Computed values

barium stannate (110)/magnesium aluminate (110) heterointerface, lattice match 2 / r2SCAN+rVV10 with HSE06 band edges / valence-band edge of BaSnO₃ above that of MgAl₂O₄: 0.328 eV / conduction-band edge of BaSnO₃ above that of MgAl₂O₄: -4.36 eV
FeNi₃(100)/copper(100) interface, lattice match 2 / r2SCAN+rVV10 / work of separation: 4.79 J/m^2 / shortest interfacial contact distance: 2.49 Å / work function difference (FeNi₃ minus Cu): 0.128 eV
tin monosulfide (100)/KDyS₂(101̄4) interface, lattice match 2 / r2SCAN+rVV10 / work of separation: 0.389 J/m^2 / shortest interfacial contact distance: 2.96 Å / interfacial dipole shift: 0.441 eV
PtTl2 [I4/mcm], compare: mixture / LDA / V_0 (LDA): 21.13 Å3/atom / formation energy in the local density approximation: -0.095 eV/atom; vs expt.: volume = 21.58 Å³/atom (diffraction)
thallium(0001)/phosphorene monolayer contact / r2SCAN+rVV10 with HSE06 band edges (remark: this method failed a lab check: a barrier's change between two contacts, against spectra) / Schottky barrier height for electrons: 0.290 eV / Schottky barrier height for holes: 1.23 eV
zirconium(0001)/lanthanum ferrite (110) interface / r2SCAN+rVV10 (remark: this method failed a lab check: work of separation) / work of separation: 3.10 J/m^2
zirconium dichloride (0001)/germanium(100) interface, lattice match 2 / r2SCAN+rVV10 / work of separation: 0.245 J/m^2 / shortest interfacial contact distance: 3.42 Å / interfacial dipole shift: -0.340 eV
Pnnm PtGe2(010) on Fm-3m NiO(100) / r2SCAN+rVV10 with HSE06 band edges (remark: this method failed a lab check: a barrier's change between two metals on one substrate) / Schottky barrier height for electrons: 1.95 eV / Schottky barrier height for holes: 2.68 eV